{"formula": "calcium aluminum nitride (CaAlN)", "sg": "P4/nmm, No. 129", "xc": "DFT-r2SCAN", "volume [Å^3/atom]": 16.0}
{"formula": "potassium copper selenide (KCuSe)", "sg": "P63/mmc, No. 194", "xc": "DFT-HSE06", "volume [Å^3/atom]": 24.6, "lab value": "volume 24.06 Å³/atom (diffraction)"}
{"formula": "Sr2TeBr2", "sg": "P-3m1, No. 164", "xc": "DFT-r2SCAN", "volume [Å^3/atom]": 37.1}
{"formula": "SbI", "sg": "C2/m, No. 12", "xc": "optB86b-vdW", "volume [Å^3/atom]": 38.0}
{"formula": "cubic antiperovskite Ca3GeO", "xc": "DFT-PBE", "volume [Å^3/atom]": 21.2, "lab value": "volume 21.14 Å³/atom (diffraction)"}
{"formula": "yttrium copper sulfide (YCu3S3)", "sg": "R-3, No. 148", "xc": "DFT-r2SCAN", "volume [Å^3/atom]": 17.5}
{"formula": "Mg6BiSb3", "sg": "P3m1", "xc": "r2SCAN+rVV10", "volume [Å^3/atom]": 26.3}
{"formula": "rock-salt KI", "xc": "r2SCAN+rVV10", "volume [Å^3/atom]": 43.0, "lab value": "volume 43.78 Å³/atom (diffraction)"}
{"formula": "Sr2YTaO6", "sg": "I4/m", "xc": "DFT-HSE06", "volume [Å^3/atom]": 14.1, "lab value": "Sr2YTaO6 (P21/c): volume 14.04 Å³/atom (293 K, diffraction)"}
{"formula": "BaNi2Ga2 intermetallic", "sg": "I4/mmm, No. 139", "xc": "DFT-r2SCAN", "volume [Å^3/atom]": 20.3}
{"formula": "CoNi3Pt4", "sg": "R-3m", "xc": "DFT-r2SCAN", "volume [Å^3/atom]": 13.4}
{"formula": "lithium strontium telluride (Li2SrTe2)", "sg": "P-3m1, No. 164", "xc": "DFT-PBE", "volume [Å^3/atom]": 29.1}
{"formula": "chalcopyrite CuAlS2", "sg": "I-42d", "xc": "HSEsol", "volume [Å^3/atom]": 18.1, "lab value": "volume 18.38 Å³/atom (diffraction)"}
{"formula": "iron niobium oxide (FeNb2O6)", "sg": "P42/mnm, No. 136", "xc": "DFT-r2SCAN", "volume [Å^3/atom]": 11.5, "lab value": "FeNb2O6 (Pbcn): volume 11.47 Å³/atom (diffraction)"}
{"formula": "lithium magnesium manganese germanide (LiMg2Mn5Ge4)", "sg": "P4mm, No. 99", "xc": "DFT-r2SCAN", "volume [Å^3/atom]": 16.9}
{"formula": "K2NiF4-type Sr2HfO4", "xc": "r2SCAN+rVV10", "volume [Å^3/atom]": 15.1}
{"formula": "Th2Fe15Al2 intermetallic", "sg": "R-3m, No. 166", "xc": "DFT-r2SCAN", "volume [Å^3/atom]": 14.3}
{"formula": "calcium tin chloride (CaSn2Cl6)", "sg": "Amm2, No. 38", "xc": "DFT-r2SCAN", "volume [Å^3/atom]": 26.3}
{"formula": "rubidium chloride (RbCl2)", "sg": "I4/mmm, No. 139", "xc": "DFT-r2SCAN", "volume [Å^3/atom]": 35.3}
{"formula": "PNCl2", "sg": "P41, No. 76", "xc": "rev-vdW-DF2", "volume [Å^3/atom]": 21.7, "lab value": "PNCl2 (Pnma): volume 22.48 Å³/atom (120 K, diffraction)"}
{"formula": "NaLiZnSi", "sg": "F-43m", "xc": "DFT-r2SCAN", "volume [Å^3/atom]": 15.8}
{"formula": "GdGaAl intermetallic", "sg": "P63/mmc, No. 194", "xc": "DFT-PBE", "volume [Å^3/atom]": 21.2}
{"formula": "potassium copper oxide (K4CuO4)", "sg": "P-421c, No. 114", "xc": "DFT-r2SCAN", "volume [Å^3/atom]": 17.9}
{"formula": "Sr2Rh5B4", "sg": "Fmmm", "xc": "DFT-PBE", "volume [Å^3/atom]": 14.5, "lab value": "volume 14.64 Å³/atom (diffraction)"}